Calculations on rutile FeF2 (P42/mnm) with GGA-PBEsol yield a volume of 11 Å3/atom. In experiments on it, the volume is 12.16 Å³/atom (diffraction).
Calculations on delta-TiH2 (Fm-3m) with OFR2 yield a volume of 7 Å3/atom. Measurements on it find a volume of 7.42 Å³/atom (diffraction).
Calculations on chalcopyrite ZnSnAs2 (I-42d) with B3LYP yield a volume of 27 Å3/atom. In experiments on it, the volume is 25.04 Å³/atom (diffraction).
Calculations on monoclinic LuCd4O(BO3)3 (Cm) with rVV10 yield a volume of 12 Å3/atom. When it is measured, the volume is 11.77 Å³/atom (293 K, diffraction).
With optB86b-vdW, we obtain for α-MnMoO4 a volume of 14 Å3/atom. Experiment gives it a volume of 14.23 Å³/atom (diffraction).
With rVV10, we obtain for hexagonal Mn5Si3 (P63/mcm) a volume of 12 Å3/atom. In the lab, it shows a volume of 12.44 Å³/atom (diffraction).
Calculations on gamma-TiAl (P4/mmm) with vdW-DF3-opt2 yield a volume of 16 Å3/atom.
With PBE0, we obtain for cubic YPtSb (F-43m) a volume of 24 Å3/atom. In experiments on YPtSb (F-43m), the volume is 23.05 Å³/atom (diffraction).
With r2SCAN, at 300 K with vibrations, we obtain for rock-salt YbS (Fm-3m) a volume of 22 Å3/atom. Experiment gives YbS (Fm-3m) a volume of 22.87 Å³/atom (diffraction).
Calculations on alpha-NaSbS2 with vdW-DF3-opt2 yield a volume of 24 Å3/atom. Experiment gives NaSbS2 (P-1) a volume of 23.95 Å³/atom (diffraction).
Calculations on tetragonal TmAu2 (I4/mmm) with optB86b-vdW yield a volume of 20 Å3/atom. In experiments on it, the volume is 19.69 Å³/atom (diffraction).
With LDA, we obtain for C14 HfMn2 a volume of 13 Å3/atom. In experiments on it, the volume is 14.79 Å³/atom (diffraction).
With HSE06, we obtain for half-Heusler TiPtSn a volume of 20 Å3/atom. When TiPtSn (F-43m) is measured, the volume is 19.48 Å³/atom (diffraction).
With HSEsol, we obtain for C15 RbBi2 a volume of 36 Å3/atom.
Calculations on tetragonal Zn3P2 with r²SCAN yield a volume of 18 Å3/atom. As measured, it has a volume of 18.59 Å³/atom (diffraction).
Calculations on Ni2TiIn (Fm-3m) with HSE06+D3 yield a volume of 13 Å3/atom.
With r²SCAN, we obtain for alpha-quartz GeO2 a volume of 14 Å3/atom. In experiments on it, the volume is 13.53 Å³/atom (diffraction).
Calculations on rock-salt RbH (Fm-3m) with optB88-vdW yield a volume of 26 Å3/atom. Measurements on RbH (Fm-3m) find a volume of 27.50 Å³/atom (diffraction).
With r2SCAN, at 300 K with vibrations, we obtain for MgIn2S4 (Imma) a volume of 22 Å3/atom. Experiment gives MgIn2S4 (Fd-3m) a volume of 21.80 Å³/atom (diffraction).
Calculations on rock-salt ThN (Fm-3m) with BEEF-vdW yield a volume of 17 Å3/atom. Experiment gives it a volume of 17.01 Å³/atom (diffraction).
Calculations on rhombohedral Bi2Te3 with HSEsol yield a volume of 34 Å3/atom. When Bi2Te3 (R-3m) is measured, the volume is 33.87 Å³/atom (diffraction).
With PET-MAD (a learned potential that was trained on r2SCAN), at its own relaxed structure and not DFT's, we obtain for C14 YOs2 (P63/mmc) a volume of 18 Å3/atom.
Calculations on β-PbF2 with GGA-PBE yield a volume of 18 Å3/atom. In experiments on it, the volume is 18.02 Å³/atom (diffraction).
Calculations on monoclinic KZn4(BO3)3 (P2/c) with revPBE yield a volume of 14 Å3/atom. When it is measured, the volume is 12.70 Å³/atom (diffraction).